crystal & space group & case & functional & remark & result & experimental value \\
\hline
In$_2$PBi & R3m & -1.6% uniaxial strain along [11-20] & vdW-DF & - & calculated band gap 0.00 eV & - \\
InAsAl$_2$N$_4$ & P$\bar{4}$2m & - & PBEsol & - & DOS near E$_F$ (about ±0.2 eV) 0.136 states/eV per atom & - \\
AuNi$_7$ & Fm$\bar{3}$m & +1.5% shear strain between [110] and [001] & PBEsol & - & nearest-neighbor distance averaged over all atoms 2.504 Å; minimum first-shell distance around Ni 2.504 Å; longest Ni bond length in the first coordination shell 2.531 Å & - \\
K2Na3F5 & I4/mmm & - & PBEsol & - & incompressibility 38 GPa & - \\
InPd$_2$ & P6$_3$/mmc & - & revPBE & - & DOS near E$_F$ (about ±0.2 eV) 0.360 states/eV per atom & - \\
La2CoSiO6 & P4/mmm & - & PBE & - & magnetization M 0.14 μ_B/atom & - \\
TaBiSr$_2$O$_6$ & P4/mmm & - & r²SCAN & - & volume 15.3 A^3/atom & - \\
zinc-blende aluminum nitride & - & -1% biaxial strain in the (111) plane & MEAM (force field) & - & energy relative to the unstrained structure 2.539 meV atom⁻¹; ⟨σ$_∥$⟩ (tension positive) -3.972 GPa & - \\
Co$_4$PdPt & R$\bar{3}$m & - & EAM (force field) & - & volume 13.1 A^3/atom & - \\
GaScO$_3$ & Pnma & - & HSE06 & - & calculated minimum vertical band gap 6.153 eV & - \\
ZnGePAs & P3m1 & - & MACE-MPA-0 (machine-learned potential) & - & G$_H$ 28.02 GPa; Young's modulus (Voigt–Reuss–Hill average) 73.48 GPa; elastic stiffness c11 107.3 GPa; elastic stiffness c12 55.07 GPa; elastic stiffness c13 30.57 GPa; elastic stiffness c33 137.7 GPa & - \\
SnTiPb$_2$O$_6$ & Pmm2 & +1.8% shear strain between [010] and [001] & PBEsol & - & nearest-neighbor distance averaged over all atoms 2.040 Å; minimum first-shell distance around O 1.781 Å; longest O bond length in the first coordination shell 2.141 Å & - \\
InCrLa$_4$ & F$\bar{4}$3m & - & PBE & - & formation energy -0.02 eV/atom & - \\
InGaY$_2$N$_4$ & R3m & - & LAK & - & orientationally averaged effective hole mass (harmonic average) 0.702 m_0 & - \\
α-molybdenum trichloride & C2/m & - & LDA & - & magnetization M 0.00 μ_B/atom & - \\
GeSc$_2$Se$_2$Te$_2$ & I$\bar{4}$m2 & -1% biaxial strain in the (001) plane & PBE & - & orientationally averaged effective hole mass (harmonic average) 0.234 m_0 & - \\
Ru$_2$NbTa & P4/mmm & -3.6% biaxial strain in the (001) plane, other dimensions held & PBE & - & nearest-neighbor distance averaged over all atoms 2.672 Å; minimum first-shell distance around Nb 2.766 Å; longest Nb bond length in the first coordination shell 2.954 Å & - \\
SnSi$_3$CGe$_3$ & Amm2 & -2% uniaxial strain along [010] & PBEsol & - & longest Ge bond length in the first coordination shell 2.651 Å & - \\
Ni$_4$SiGe$_3$ & Pm & +3% biaxial strain in the (010) plane & MACE-MPA-0 (machine-learned potential) & - & energy relative to the unstrained structure 8.143 meV atom⁻¹; ⟨σ$_∥$⟩ (tension positive) 3.280 GPa & - \\
wurtzite aluminum antimonide & - & - & PBEsol & - & unit cell dimension a 4.339 Å; lattice parameter c 7.144 Å; mass per unit volume 4.241 g/cm3; nearest-neighbor distance averaged over all atoms 2.662 Å; shortest interatomic distance involving Al 2.662 Å & AlSb (cubic, F-43m): density = 4.26 g/cm³ (298 K) \\
NbTaGe$_4$ & P2 & - & PBEsol & - & formation energy -0.40 eV/atom & - \\
Ni$_2$PAs & C2/m & at 8 GPa & PBEsol & - & D(E$_F$) 0.417 states/eV per atom & - \\
bismuth monotelluride & Fm$\bar{3}$m & - & LDA & without LO-TO splitting & highest optical phonon frequency at Γ 107 cm-1 & BiTe (P-3m1): highest zone-centre phonon = 128 cm⁻¹ (film, Raman at room temperature) \\
Nb2O5 & Pbam & - & r²SCAN & - & volume 17.2 A^3/atom & Nb2O5 (C2/c): volume = 11.91 Å³/atom (diffraction) \\
Zn$_2$Na & P6/mmm & - & PBEsol & - & DOS near E$_F$ (about ±0.2 eV) 0.310 states/eV per atom; mean Fermi velocity ⟨v$_F$⟩ 10.05 10⁵ m/s; G$_H$ 22.30 GPa; Young's modulus (Voigt–Reuss–Hill average) 55.91 GPa; elastic stiffness c11 88.78 GPa; elastic stiffness c12 22.37 GPa & - \\
hafnium disulfide & P6$_3$/mmc & - & vdW-DF2 & - & volume 24.3 A^3/atom & - \\
Mo2CoNiP2 & P-62m & - & r²SCAN & - & calculated band gap 0.00 eV & - \\
CuKH$_3$ & Pm$\bar{3}$m & - & PET-OMat-S (machine-learned potential) & - & lowest zone-centre optic mode frequency (negative when imaginary) 194.3 cm-1 & - \\
lead selenide & Cmcm & -1.2% uniaxial strain along [100] & GFN1-xTB (tight binding) & doubtful: it relaxed to a cell whose proportions differ from the given one's by over 8% & volume 25.9 A^3/atom & unstrained PbSe (Fm-3m): volume = 28.67 Å³/atom (298 K, diffraction) \\
Gd$_2$SeP & R$\bar{3}$m & - & PET-OMat-S (machine-learned potential) & - & volume 24.3 A^3/atom & - \\
As3Ga3N4Sb2 & P3m1 & - & r²SCAN+rVV10 & - & DOS near E$_F$ (about ±0.4 eV) 0.326 states/eV per atom & - \\
Ag$_3$Cd$_2$Eu & Cmmm & on the lattice of EuAg3Au2 & PBEsol & doubtful & DOS near E$_F$ (about ±0.2 eV) 0.861 states/eV per atom; spin polarization near the Fermi level 48.89 % & - \\